DFT results

Q: What does HSE give for a Br atom occupying a Te lattice site (5-fold site) in La4Te7 (Cmm2, no. 35) (1 in 21)?
A: The electronic DOS in a window of about ±0.4 eV centered on the Fermi energy is 0.143 states/eV per atom.

Q: What does HISS give for InSc2S4 (I41/amd, no. 141)?
A: The electronic DOS in a window of about ±0.4 eV centered on the Fermi energy is 0.272 states/eV per atom.

Q: What does HSE give for TiCoGe (Pnma)?
A: The electronic DOS in a window of about ±0.4 eV centered on the Fermi energy is 0.455 states/eV per atom.

Q: What does GGA-PBEsol give for Al5Co4V (P4/mmm, no. 123)?
A: The electronic DOS in a window of about ±0.4 eV centered on the Fermi energy is 0.524 states/eV per atom.

Q: What does OFR2 give for an As atom occupying a Ge lattice site in A15 Cr3Ge (1 in 8)?
A: The electronic DOS in a window of about ±0.4 eV centered on the Fermi energy is 0.777 states/eV per atom.

Q: What does HISS give for the neutral Se vacancy (site 2 of 2) in Sc5MgSe6 (C2/m, no. 12) (36-atom cell)?
A: The electronic DOS in a window of about ±0.4 eV centered on the Fermi energy is 0.427 states/eV per atom.

Task: estimate the r²SCAN result for Al5Pt4Rh (P4/m, no. 83).
Answer: electronic DOS in a window of about ±0.4 eV centered on the Fermi energy 0.340 states/eV per atom

Task: estimate the BEEF-vdW result for Ga2Rh3Mn (P-3m1, no. 164).
Answer: electronic DOS in a window of about ±0.4 eV centered on the Fermi energy 0.353 states/eV per atom, electron spin polarization in an energy window around E_F 33.94 % and maximum spin magnetic moment on a single atom 3.658 Bohr magnetons

Task: estimate the GGA-PBEsol result for a neutral Ni-on-Cr antisite in CrNi3Te4 (P-43m) (32-atom cell).
Answer: electronic DOS in a window of about ±0.4 eV centered on the Fermi energy 0.808 states/eV per atom, total magnetic moment per cell 0.000 Bohr magnetons and maximum spin magnetic moment on a single atom 0.000 Bohr magnetons

Task: estimate the r²SCAN result for B1 CrN (remark: not the ground state).
Answer: electronic DOS in a window of about ±0.4 eV centered on the Fermi energy 0.480 states/eV per atom, electron spin polarization in an energy window around E_F 83.92 % and maximum spin magnetic moment on a single atom 2.628 Bohr magnetons
In experiments on it, the ordered moment is 2.4 μB (for Cr, in the orthorhombic phase below the Néel point, by neutron diffraction).

Q: What does HSE give for a neutral N-on-C antisite in Ta4CN (C2/m) (36-atom cell)?
A: The electronic DOS in a window of about ±0.4 eV centered on the Fermi energy is 0.338 states/eV per atom.

Task: estimate the SOGGA result for a Mg atom occupying a Cu lattice site in CuSbF6 (P-31c, no. 163) (1 in 6).
Answer: electronic DOS in a window of about ±0.4 eV centered on the Fermi energy 0.180 states/eV per atom

Q: What does GGA-PBEsol give for an Ir atom occupying a Rh lattice site in ZnCo2RhSc4 (R-3m, no. 166) (1 in 4)?
A: The electronic DOS in a window of about ±0.4 eV centered on the Fermi energy is 0.576 states/eV per atom, the total magnetic moment per cell is 0.000 Bohr magnetons and the maximum spin magnetic moment on a single atom is 0.000 Bohr magnetons.

Q: What does GGA-PBEsol give for Si substituting for Ga in LaPt4CuGa2 (R-3m) (1 in 8)?
A: The electronic DOS in a window of about ±0.4 eV centered on the Fermi energy is 0.399 states/eV per atom.

Task: estimate the r²SCAN+D3(BJ) result for Hf3TiS2Se4Te2 (Cm).
Answer: electronic DOS in a window of about ±0.4 eV centered on the Fermi energy 0.206 states/eV per atom and energy of mixing ΔE_mix (reference states: Hf2SSe2Te and Ti2SSe2Te, both in space group Pm) 17.01 meV per atom

Task: estimate the GGA-PBEsol result for Si substituting for Ge (next to 3 Pd) in La2PdCuGe2 (P-6m2) (12.5% Si) (remark: doubtful).
Answer: electronic DOS in a window of about ±0.4 eV centered on the Fermi energy 0.653 states/eV per atom